Simulation summary

hexagonal lithium monoboride (P63/mmc) by r2SCAN, harmonic → lowest optical phonon at Γ (negative if imaginary) by r2SCAN 101 cm⁻¹, highest phonon at Γ without the LO shift by r2SCAN 1397 cm⁻¹, lowest phonon among the waves that double the cell (negative if imaginary) by r2SCAN 61 cm⁻¹, most imaginary phonon (negative, or 0 if there is none) by r2SCAN 0 cm⁻¹, top of the phonon spectrum by r2SCAN 1442 cm⁻¹, mean phonon frequency by r2SCAN 460 cm⁻¹
tetragonal NaCuH3 (I4/mcm) by r2SCAN, harmonic → lowest optical phonon at Γ (negative if imaginary) by r2SCAN 131 cm⁻¹, highest phonon at Γ without the LO shift by r2SCAN 1399 cm⁻¹, lowest phonon among the waves that double the cell (negative if imaginary) by r2SCAN 126 cm⁻¹, most imaginary phonon (negative, or 0 if there is none) by r2SCAN 0 cm⁻¹, top of the phonon spectrum by r2SCAN 1432 cm⁻¹, mean phonon frequency by r2SCAN 627 cm⁻¹
Cs2RbAg3Sb2 (R-3m), element: Rb by r2SCAN, harmonic → lowest optical phonon at Γ (negative if imaginary) by r2SCAN 25 cm⁻¹, highest phonon at Γ without the LO shift by r2SCAN 193 cm⁻¹, lowest phonon among the waves that double the cell (negative if imaginary) by r2SCAN 8 cm⁻¹, most imaginary phonon (negative, or 0 if there is none) by r2SCAN -8 cm⁻¹, top of the phonon spectrum by r2SCAN 198 cm⁻¹
β-BaCu2S2, element: Cu by r2SCAN+rVV10, harmonic → lowest optical phonon at Γ (negative if imaginary) by r2SCAN 77 cm⁻¹, highest phonon at Γ without the LO shift by r2SCAN 303 cm⁻¹, lowest phonon among the waves that double the cell (negative if imaginary) by r2SCAN 54 cm⁻¹, most imaginary phonon (negative, or 0 if there is none) by r2SCAN 0 cm⁻¹, top of the phonon spectrum by r2SCAN 303 cm⁻¹, mean phonon frequency by r2SCAN 147 cm⁻¹
tetragonal Li2PbGeS4 (P4122) by r2SCAN, harmonic → lowest optical phonon at Γ (negative if imaginary) by r2SCAN 40 cm⁻¹, highest phonon at Γ without the LO shift by r2SCAN 321 cm⁻¹, lowest phonon among the waves that double the cell (negative if imaginary) by r2SCAN 15 cm⁻¹, most imaginary phonon (negative, or 0 if there is none) by r2SCAN 0 cm⁻¹, top of the phonon spectrum by r2SCAN 338 cm⁻¹, mean phonon frequency by r2SCAN 181 cm⁻¹
orthorhombic ScNiSi2 (Cmcm), element: Ni by r2SCAN, harmonic → lowest optical phonon at Γ (negative if imaginary) by r2SCAN 129 cm⁻¹, highest phonon at Γ without the LO shift by r2SCAN 482 cm⁻¹, lowest phonon among the waves that double the cell (negative if imaginary) by r2SCAN 62 cm⁻¹, most imaginary phonon (negative, or 0 if there is none) by r2SCAN 0 cm⁻¹, top of the phonon spectrum by r2SCAN 482 cm⁻¹, mean phonon frequency by r2SCAN 256 cm⁻¹
cubic scandium chromate (P213) by r2SCAN, harmonic → lowest optical phonon at Γ (negative if imaginary) by r2SCAN 50 cm⁻¹, highest phonon at Γ without the LO shift by r2SCAN 1053 cm⁻¹, lowest phonon among the waves that double the cell (negative if imaginary) by r2SCAN 41 cm⁻¹, most imaginary phonon (negative, or 0 if there is none) by r2SCAN 0 cm⁻¹, top of the phonon spectrum by r2SCAN 1055 cm⁻¹, mean phonon frequency by r2SCAN 413 cm⁻¹
orthorhombic Rh2Sb (Pnma), element: Sb by r2SCAN, harmonic → lowest optical phonon at Γ (negative if imaginary) by r2SCAN 64 cm⁻¹, highest phonon at Γ without the LO shift by r2SCAN 229 cm⁻¹, lowest phonon among the waves that double the cell (negative if imaginary) by r2SCAN 40 cm⁻¹, most imaginary phonon (negative, or 0 if there is none) by r2SCAN 0 cm⁻¹, top of the phonon spectrum by r2SCAN 235 cm⁻¹, mean phonon frequency by r2SCAN 146 cm⁻¹
hexagonal ScAuSi (P-6m2), element: Au by r2SCAN, harmonic → lowest optical phonon at Γ (negative if imaginary) by r2SCAN 86 cm⁻¹, highest phonon at Γ without the LO shift by r2SCAN 323 cm⁻¹, lowest phonon among the waves that double the cell (negative if imaginary) by r2SCAN 63 cm⁻¹, most imaginary phonon (negative, or 0 if there is none) by r2SCAN 0 cm⁻¹, top of the phonon spectrum by r2SCAN 379 cm⁻¹, mean phonon frequency by r2SCAN 193 cm⁻¹
rock salt scandium monoxide by r2SCAN, harmonic → lowest optical phonon at Γ (negative if imaginary) by r2SCAN 481 cm⁻¹, highest phonon at Γ without the LO shift by r2SCAN 481 cm⁻¹, lowest phonon among the waves that double the cell (negative if imaginary) by r2SCAN 123 cm⁻¹, most imaginary phonon (negative, or 0 if there is none) by r2SCAN 0 cm⁻¹, top of the phonon spectrum by r2SCAN 481 cm⁻¹, mean phonon frequency by r2SCAN 309 cm⁻¹
GdNiO3 (R-3c) by r2SCAN, harmonic → lowest optical phonon at Γ (negative if imaginary) by r2SCAN -176 cm⁻¹, highest phonon at Γ without the LO shift by r2SCAN 609 cm⁻¹, lowest phonon among the waves that double the cell (negative if imaginary) by r2SCAN 55 cm⁻¹, most imaginary phonon (negative, or 0 if there is none) by r2SCAN -176 cm⁻¹, top of the phonon spectrum by r2SCAN 622 cm⁻¹
K2Na2BaSb2 (R-3m), element: Ba by r2SCAN, harmonic → lowest optical phonon at Γ (negative if imaginary) by r2SCAN 61 cm⁻¹, highest phonon at Γ without the LO shift by r2SCAN 178 cm⁻¹, lowest phonon among the waves that double the cell (negative if imaginary) by r2SCAN 10 cm⁻¹, most imaginary phonon (negative, or 0 if there is none) by r2SCAN 0 cm⁻¹, top of the phonon spectrum by r2SCAN 190 cm⁻¹, mean phonon frequency by r2SCAN 99 cm⁻¹
Li2HgAl (P4/mmm) by r2SCAN, harmonic → lowest optical phonon at Γ (negative if imaginary) by r2SCAN 72 cm⁻¹, highest phonon at Γ without the LO shift by r2SCAN 401 cm⁻¹, lowest phonon among the waves that double the cell (negative if imaginary) by r2SCAN -137 cm⁻¹, most imaginary phonon (negative, or 0 if there is none) by r2SCAN -137 cm⁻¹, top of the phonon spectrum by r2SCAN 406 cm⁻¹
hexagonal dimolybdenum nitride (P63/mmc) by r2SCAN, harmonic → lowest optical phonon at Γ (negative if imaginary) by r2SCAN 9 cm⁻¹, highest phonon at Γ without the LO shift by r2SCAN 564 cm⁻¹, lowest phonon among the waves that double the cell (negative if imaginary) by r2SCAN 39 cm⁻¹, most imaginary phonon (negative, or 0 if there is none) by r2SCAN 0 cm⁻¹, top of the phonon spectrum by r2SCAN 590 cm⁻¹, mean phonon frequency by r2SCAN 304 cm⁻¹
NbO(PO4) (Imm2) by r2SCAN, harmonic → lowest optical phonon at Γ (negative if imaginary) by r2SCAN 41 cm⁻¹, highest phonon at Γ without the LO shift by r2SCAN 1088 cm⁻¹, lowest phonon among the waves that double the cell (negative if imaginary) by r2SCAN 69 cm⁻¹, most imaginary phonon (negative, or 0 if there is none) by r2SCAN 0 cm⁻¹, top of the phonon spectrum by r2SCAN 1221 cm⁻¹, mean phonon frequency by r2SCAN 490 cm⁻¹
triclinic KP8 (P1) by r2SCAN+rVV10, harmonic → lowest optical phonon at Γ (negative if imaginary) by r2SCAN 33 cm⁻¹, highest phonon at Γ without the LO shift by r2SCAN 500 cm⁻¹, lowest phonon among the waves that double the cell (negative if imaginary) by r2SCAN 18 cm⁻¹, most imaginary phonon (negative, or 0 if there is none) by r2SCAN 0 cm⁻¹, top of the phonon spectrum by r2SCAN 501 cm⁻¹, mean phonon frequency by r2SCAN 263 cm⁻¹
monoclinic Na2Sr2Ti4VSi2O16(PO4) (C2) by r2SCAN, harmonic → lowest optical phonon at Γ (negative if imaginary) by r2SCAN 60 cm⁻¹, highest phonon at Γ without the LO shift by r2SCAN 1057 cm⁻¹, lowest phonon among the waves that double the cell (negative if imaginary) by r2SCAN 35 cm⁻¹, most imaginary phonon (negative, or 0 if there is none) by r2SCAN 0 cm⁻¹, top of the phonon spectrum by r2SCAN 1077 cm⁻¹, mean phonon frequency by r2SCAN 416 cm⁻¹
tetragonal NaAlSe2 (I-42d) by r2SCAN, harmonic → lowest optical phonon at Γ (negative if imaginary) by r2SCAN 63 cm⁻¹, highest phonon at Γ without the LO shift by r2SCAN 381 cm⁻¹, lowest phonon among the waves that double the cell (negative if imaginary) by r2SCAN 12 cm⁻¹, top of the phonon spectrum by r2SCAN 415 cm⁻¹
tetragonal BaRu2Sb2 (I4/mmm), element: Sb by r2SCAN+rVV10, harmonic → lowest optical phonon at Γ (negative if imaginary) by r2SCAN 89 cm⁻¹, highest phonon at Γ without the LO shift by r2SCAN 246 cm⁻¹, lowest phonon among the waves that double the cell (negative if imaginary) by r2SCAN 49 cm⁻¹, most imaginary phonon (negative, or 0 if there is none) by r2SCAN 0 cm⁻¹, top of the phonon spectrum by r2SCAN 246 cm⁻¹, mean phonon frequency by r2SCAN 146 cm⁻¹
rhombohedral Ag2YBiS4 (R-3m) by r2SCAN, harmonic → lowest optical phonon at Γ (negative if imaginary) by r2SCAN -6 cm⁻¹, highest phonon at Γ without the LO shift by r2SCAN 282 cm⁻¹, lowest phonon among the waves that double the cell (negative if imaginary) by r2SCAN 2 cm⁻¹, top of the phonon spectrum by r2SCAN 303 cm⁻¹
ZrAs2 (P4/nmm) by r2SCAN, harmonic → lowest optical phonon at Γ (negative if imaginary) by r2SCAN 68 cm⁻¹, highest phonon at Γ without the LO shift by r2SCAN 222 cm⁻¹, lowest phonon among the waves that double the cell (negative if imaginary) by r2SCAN 32 cm⁻¹, most imaginary phonon (negative, or 0 if there is none) by r2SCAN 0 cm⁻¹, top of the phonon spectrum by r2SCAN 230 cm⁻¹, mean phonon frequency by r2SCAN 162 cm⁻¹ [experiment: ZrAs2 (orthorhombic PbCl2-type, Pnma): highest zone-centre phonon 276 cm⁻¹ (single crystal, 300 K, polarised Raman scattering)]
tetragonal La2TaON3 (I4mm) by r2SCAN, harmonic → lowest optical phonon at Γ (negative if imaginary) by r2SCAN 65 cm⁻¹, highest phonon at Γ without the LO shift by r2SCAN 695 cm⁻¹, lowest phonon among the waves that double the cell (negative if imaginary) by r2SCAN -112 cm⁻¹, most imaginary phonon (negative, or 0 if there is none) by r2SCAN -112 cm⁻¹, top of the phonon spectrum by r2SCAN 949 cm⁻¹
CsRbPdP2 (Cmcm), element: Rb by r2SCAN+rVV10, harmonic → lowest optical phonon at Γ (negative if imaginary) by r2SCAN 50 cm⁻¹, highest phonon at Γ without the LO shift by r2SCAN 504 cm⁻¹, lowest phonon among the waves that double the cell (negative if imaginary) by r2SCAN 24 cm⁻¹, most imaginary phonon (negative, or 0 if there is none) by r2SCAN 0 cm⁻¹, top of the phonon spectrum by r2SCAN 505 cm⁻¹, mean phonon frequency by r2SCAN 148 cm⁻¹
LuAuSi (P-6m2) by r2SCAN, harmonic → lowest optical phonon at Γ (negative if imaginary) by r2SCAN 88 cm⁻¹, highest phonon at Γ without the LO shift by r2SCAN 305 cm⁻¹, lowest phonon among the waves that double the cell (negative if imaginary) by r2SCAN 33 cm⁻¹, most imaginary phonon (negative, or 0 if there is none) by r2SCAN 0 cm⁻¹, top of the phonon spectrum by r2SCAN 360 cm⁻¹, mean phonon frequency by r2SCAN 155 cm⁻¹
tetragonal LiPtH2 (P4/mmm), element: H by r2SCAN, harmonic → lowest optical phonon at Γ (negative if imaginary) by r2SCAN 230 cm⁻¹, highest phonon at Γ without the LO shift by r2SCAN 1573 cm⁻¹, lowest phonon among the waves that double the cell (negative if imaginary) by r2SCAN 62 cm⁻¹, most imaginary phonon (negative, or 0 if there is none) by r2SCAN 0 cm⁻¹, top of the phonon spectrum by r2SCAN 1828 cm⁻¹, mean phonon frequency by r2SCAN 560 cm⁻¹
monoclinic WTeO6 (P21/c), element: Te by r2SCAN, harmonic → lowest optical phonon at Γ (negative if imaginary) by r2SCAN 71 cm⁻¹, highest phonon at Γ without the LO shift by r2SCAN 982 cm⁻¹, lowest phonon among the waves that double the cell (negative if imaginary) by r2SCAN 56 cm⁻¹, most imaginary phonon (negative, or 0 if there is none) by r2SCAN 0 cm⁻¹, top of the phonon spectrum by r2SCAN 990 cm⁻¹, mean phonon frequency by r2SCAN 409 cm⁻¹
hexagonal Rb3BaSbTe (P-6m2), element: Ba by r2SCAN+rVV10, harmonic → lowest optical phonon at Γ (negative if imaginary) by r2SCAN 38 cm⁻¹, highest phonon at Γ without the LO shift by r2SCAN 115 cm⁻¹, lowest phonon among the waves that double the cell (negative if imaginary) by r2SCAN 14 cm⁻¹, most imaginary phonon (negative, or 0 if there is none) by r2SCAN 0 cm⁻¹, top of the phonon spectrum by r2SCAN 133 cm⁻¹, mean phonon frequency by r2SCAN 70 cm⁻¹
LiTmO2 (I41/amd) by r2SCAN, harmonic → lowest optical phonon at Γ (negative if imaginary) by r2SCAN 120 cm⁻¹, highest phonon at Γ without the LO shift by r2SCAN 526 cm⁻¹, lowest phonon among the waves that double the cell (negative if imaginary) by r2SCAN 67 cm⁻¹, most imaginary phonon (negative, or 0 if there is none) by r2SCAN 0 cm⁻¹, top of the phonon spectrum by r2SCAN 700 cm⁻¹, mean phonon frequency by r2SCAN 301 cm⁻¹
ReAlGe (I4mm), element: Ge by r2SCAN, harmonic → lowest optical phonon at Γ (negative if imaginary) by r2SCAN 186 cm⁻¹, highest phonon at Γ without the LO shift by r2SCAN 397 cm⁻¹, lowest phonon among the waves that double the cell (negative if imaginary) by r2SCAN 129 cm⁻¹, most imaginary phonon (negative, or 0 if there is none) by r2SCAN 0 cm⁻¹, top of the phonon spectrum by r2SCAN 414 cm⁻¹, mean phonon frequency by r2SCAN 227 cm⁻¹
cubic Li2AgSb (F-43m), element: Sb by r2SCAN, harmonic → lowest optical phonon at Γ (negative if imaginary) by r2SCAN 107 cm⁻¹, highest phonon at Γ without the LO shift by r2SCAN 304 cm⁻¹, lowest phonon among the waves that double the cell (negative if imaginary) by r2SCAN -18 cm⁻¹, most imaginary phonon (negative, or 0 if there is none) by r2SCAN -18 cm⁻¹, top of the phonon spectrum by r2SCAN 360 cm⁻¹
orthorhombic Rb2AgBi (Cmcm), element: Rb by r2SCAN, harmonic → lowest optical phonon at Γ (negative if imaginary) by r2SCAN 27 cm⁻¹, highest phonon at Γ without the LO shift by r2SCAN 163 cm⁻¹, lowest phonon among the waves that double the cell (negative if imaginary) by r2SCAN 15 cm⁻¹, most imaginary phonon (negative, or 0 if there is none) by r2SCAN 0 cm⁻¹, top of the phonon spectrum by r2SCAN 167 cm⁻¹, mean phonon frequency by r2SCAN 65 cm⁻¹
RuRhSb2 (P21/m), element: Sb by r2SCAN, harmonic → lowest optical phonon at Γ (negative if imaginary) by r2SCAN 84 cm⁻¹, highest phonon at Γ without the LO shift by r2SCAN 242 cm⁻¹, lowest phonon among the waves that double the cell (negative if imaginary) by r2SCAN 60 cm⁻¹, most imaginary phonon (negative, or 0 if there is none) by r2SCAN 0 cm⁻¹, top of the phonon spectrum by r2SCAN 251 cm⁻¹, mean phonon frequency by r2SCAN 156 cm⁻¹